Calculated properties

chalcopyrite silver indium telluride (1 GPa) was studied in DFT (r2SCAN), where its cell volume per atom equals 33.3 A^3/atom. When AgInTe2 (I-42d) at ambient pressure is measured, the volume is 33.02 Å³/atom (diffraction).